Volume: theory against experiment

### normal spinel Li2ZnCl4
| source | value | notes |
|---|---|---|
| lab | 19.77 Å³/atom | diffraction |
| r²SCAN | 19.61 Å³/atom | calculated |
| PBE | 20.21 Å³/atom | calculated |
| PBEsol | 19.2 Å³/atom | calculated |
| PBE+D3 | 19.52 Å³/atom | calculated |
| r²SCAN+rVV10 | 19.22 Å³/atom | calculated |

### NaAu(CN3S2)2·3H2O (P-1)
| source | value | notes |
|---|---|---|
| lab | 13.53 Å³/atom | 90 K, diffraction |
| r²SCAN+rVV10 | 13.08 Å³/atom | calculated |

### C5H7Cl3N2O (P21/c)
| source | value | notes |
|---|---|---|
| lab | 12.31 Å³/atom | 153 K, diffraction |
| r²SCAN+rVV10 | 11.78 Å³/atom | calculated |

### BaVS3 (Cmcm)
| source | value | notes |
|---|---|---|
| lab | 21.73 Å³/atom | diffraction |
| r²SCAN+rVV10 | 23.69 Å³/atom | calculated |
| r²SCAN+U+rVV10 | 23.82 Å³/atom | calculated |

### AgCrP2S6 (P2/c)
| source | value | notes |
|---|---|---|
| lab | 20.32 Å³/atom | diffraction |
| lab | 20.25 Å³/atom | 293 K, diffraction |
| r²SCAN+rVV10 | 20.27 Å³/atom | calculated |
| PBE | 23.87 Å³/atom | calculated |
| r²SCAN | 21.41 Å³/atom | calculated |

### C10H7N3O (P-1)
| source | value | notes |
|---|---|---|
| lab | 10.15 Å³/atom | 120 K, diffraction |
| r²SCAN+rVV10 | 9.64 Å³/atom | calculated |

### HoIn (Pm-3m)
| source | value | notes |
|---|---|---|
| lab | 26.88 Å³/atom | diffraction |
| r²SCAN | 25.75 Å³/atom | calculated |
| PBEsol | 24.93 Å³/atom | calculated |

### NaAuGe (Imm2)
| source | value | notes |
|---|---|---|
| lab | 20.09 Å³/atom | diffraction |
| PBE | 21.01 Å³/atom | calculated |
| r²SCAN | 20.12 Å³/atom | calculated |

### C7H3NF2 (P-1)
| source | value | notes |
|---|---|---|
| lab | 11.80 Å³/atom | 174 K, diffraction |
| r²SCAN+rVV10 | 10.88 Å³/atom | calculated |

### KZrF5 (P-1)
| source | value | notes |
|---|---|---|
| lab | 13.64 Å³/atom | 293 K, diffraction |
| PBE0 | 13.96 Å³/atom | calculated |
| r²SCAN | 13.66 Å³/atom | calculated |

### C6H14CuN4O12 (P-1)
| source | value | notes |
|---|---|---|
| lab | 9.05 Å³/atom | 148 K, diffraction |
| rVV10 | 8.959 Å³/atom | calculated |
| r²SCAN+D3(BJ) | 8.735 Å³/atom | calculated |
| r²SCAN+rVV10 | 8.58 Å³/atom | calculated |

### EuFe2As2 (I4/mmm)
| source | value | notes |
|---|---|---|
| lab | 18.50 Å³/atom | diffraction |
| MACE-MPA-0 (machine-learned potential) | 16.61 Å³/atom | calculated |
| PBE | 16.97 Å³/atom | calculated |
| r²SCAN | 19.09 Å³/atom | calculated |
| PET-OMat-S (machine-learned potential) | 17.12 Å³/atom | calculated |
| PBEsol | 16.01 Å³/atom | calculated |